Computed values

rock-salt lead telluride, +2% biaxial strain in the (001) plane by WC -> strain energy 10.15 meV per atom, average in-plane stress (tensile positive) 2.310 GPa
cubic ceria, -2% uniaxial strain along [110] by PBE+D3(BJ) -> V/N 13.4 Å³/atom; vs experiment: unstrained CeO2 (Fm-3m): volume 13.20 Å³/atom (diffraction)
cubic InKRb2F6 by PBEsol -> V/N 18.9 Å³/atom; vs experiment: volume 18.78 Å³/atom (298 K, diffraction)
Y2InGaO6 (R3), at 16 GPa by LAK -> V/N 12.1 Å³/atom
barium antimonate (BaSb2O6) (P-31m, trigonal) by PBE0@PBE -> computed lowest direct bandgap 5.329 eV
Al3InN4 (P3m1, trigonal) by GW (G0W0@PBEsol) -> computed E_gap 2.41 eV
PbHg5S2Se4 (Cm) by LDA (remark: doubtful: it includes the strain energy of another functional's geometry) -> heat of formation -0.22 eV/atom
BaNCSCl (P2_1/m, monoclinic) by PBE -> lowest q = 0 optical phonon frequency ν_opt (minus sign if imaginary) 55.42 cm⁻¹, mean electronic dielectric constant ε_∞ 3.317, directionally averaged long-wavelength refractive index 1.821
TaHfSi (Pnma, orthorhombic) by r2SCAN -> DOS within ~0.4 eV of E_F 0.459 states/eV per atom
Cd5MgS5Se (P31m) by PET-OMat-S (machine-learned potential) -> single-crystal elastic constant C44 15.46 GPa, ν (Hill average) 0.350, longitudinal wave velocity of the polycrystalline aggregate 4.146 km s⁻¹, transverse elastic wave velocity in the polycrystal 1.991 km s⁻¹, elastic Debye temperature θ_D 224.3 K
CuNiIr (P3m1, trigonal) by PBEsol -> ρ 14.22 g/cc, mean nearest-neighbour (NN) spacing 2.505 angstrom, lattice parameter a 2.618 angstrom, unit cell dimension c 6.189 angstrom, average of the 12 shortest interatomic distances from the Ir site 2.605 angstrom
cubic perovskite lead zirconate, started as Pm-3m by LDA (remark: doubtful: it includes the strain energy of another functional's geometry) -> heat of formation -2.82 eV/atom
V3RuO8 (Cmmm, orthorhombic) by CHGNet 0.3.0 (machine-learned potential) (remark: doubtful: it relaxed to a cell whose proportions differ from the given one's by over 8%) -> V/N 10.5 Å³/atom
BeCdSi2P4 (I-4) by PBE -> electron effective mass m* 0.35 m_e
Sn2MgSr2BaO8 (P-3m1, trigonal) by r2SCAN (remark: doubtful) -> hole effective mass (harmonic mean over directions) 1.981 m_e
HZO (HfZrO4) (Pmmn, orthorhombic), +3% uniaxial strain along [010], other dimensions held by GW (G0W0@PBE) -> computed lowest direct bandgap 5.607 eV